First-principles data

r²SCAN0 gives MnTi$_{3}$O$_{8}$ in Cm a volume per atom of 11.3 A^3/atom.
DFT (PBEsol) predicts that Zr$_{2}$Hf$_{3}$C$_{2}$N$_{3}$ in I4mm has a volume per atom of 11.9 A^3/atom.
r2SCAN meta-GGA gives Cs2KRhCl6 in Fm-3m a volume per atom of 30.2 A^3/atom.
PET-OMat-S (machine-learned potential) predicts that Mo$_{6}$Ta in R-3 has a volume per atom of 16.1 A^3/atom.
SevenNet-l3i5 (machine-learned potential) gives NiPt$_{2}$Ru$_{3}$ in P3m1 a volume per atom of 14.2 A^3/atom.
DFT (PBEsol) gives LiKS in P6$_{3}$/mmc a volume per atom of 22.2 A^3/atom.
PET-OMat-S (machine-learned potential) gives Al$_{5}$NiPt$_{4}$ in Cmmm a volume per atom of 14.3 A^3/atom.
MACE-MPA-0 (machine-learned potential) gives MgNi2Te3 in P6322 a volume per atom of 21.2 A^3/atom.
SevenNet-l3i5 (machine-learned potential) predicts that MgBeCdSe3 in Cc has a volume per atom of 24.1 A^3/atom.
MS0 gives Y4InS3 in I4/mmm a volume per atom of 23.5 A^3/atom.
PET-MAD-S 1.6 (machine-learned potential) gives ordered LuSe$_{0.5}$S$_{0.5}$ in P4/mmm a volume per atom of 20.8 A^3/atom.
r2SCAN meta-GGA predicts that zinc pyroarsenate (Zn$_{2}$As$_{2}$O$_{7}$) in P-1 has a volume per atom of 12.0 A^3/atom. Experiment gives Zn2As2O7 (C2/c) a volume of 12.13 Å³/atom (240 K, diffraction).
DFT (PBEsol) gives NiAlRh$_{2}$Mo$_{4}$ in P4/mmm a volume per atom of 14.1 A^3/atom.
r2SCAN meta-GGA predicts that Ni$_{2}$Ca$_{2}$Ge in C2/c has a volume per atom of 18.9 A^3/atom.
PET-OMAD-S (machine-learned potential) predicts that Y$_{2}$Ba$_{2}$TeSe$_{3}$H$_{2}$ in Fmmm has a volume per atom of 26.8 A^3/atom.
DFT (PBEsol) predicts that Rh$_{3}$IrCr$_{12}$ in Fm-3 has a volume per atom of 12.0 A^3/atom.
r2SCAN meta-GGA gives ordered SrCuSi$_{0.5}$Ge$_{1.5}$ in Pm a volume per atom of 20.3 A^3/atom.
HSE06 hybrid DFT predicts that ordered Nb$_{2}$Co$_{2}$GaSb$_{0.5}$As$_{0.5}$ in I-4 has a volume per atom of 15.5 A^3/atom.
HSE06 hybrid DFT predicts that Al$_{2}$Cu$_{8}$PtCo$_{3}$ in Pm (remark: doubtful: the cell isn't fully relaxed) has a volume per atom of 12.8 A^3/atom.
r2SCAN meta-GGA predicts that AlIr$_{6}$Y$_{2}$B$_{3}$ in P-6m2 has a volume per atom of 14.3 A^3/atom.
DFT (PBEsol) gives K2NaH3Cl6 in C2/m a volume per atom of 27.6 A^3/atom.
r²SCAN+rVV10 gives Ni$_{4}$ZrHf$_{2}$Ge$_{2}$Si$_{2}$ in Imm2 a volume per atom of 14.2 A^3/atom.
HSE06 hybrid DFT predicts that ordered La$_{2}$Ru$_{2}$Al$_{0.5}$Ga$_{0.5}$ in C2 has a volume per atom of 22.0 A^3/atom.
DFT (PBEsol) predicts that MoNb$_{3}$ in P4/mmm has a volume per atom of 16.8 A^3/atom.
r2SCAN meta-GGA gives Cu$_{4}$Pt$_{5}$W in P4/mmm a volume per atom of 13.8 A^3/atom.
DFT (PBEsol) predicts that AuZr$_{8}$ in I4/mmm has a volume per atom of 21.4 A^3/atom.
PET-MAD-S 1.6 (machine-learned potential) predicts that In$_{3}$AsS$_{2}$ in Immm has a volume per atom of 22.6 A^3/atom.
r2SCAN meta-GGA predicts that Al$_{3}$AgNi in R3m has a volume per atom of 14.9 A^3/atom.
r2SCAN meta-GGA predicts that In4GaBAs6 in Pm has a volume per atom of 24.8 A^3/atom.
PET-OMat-S (machine-learned potential) gives ZnCuHfMg in F-43m a volume per atom of 16.6 A^3/atom.
DFT (PBEsol) predicts that Rb2Li2STe in P4mm has a volume per atom of 27.1 A^3/atom.
PET-OMat-S (machine-learned potential) predicts that SnFe$_{13}$Ge$_{2}$ in P4/mmm has a volume per atom of 12.2 A^3/atom.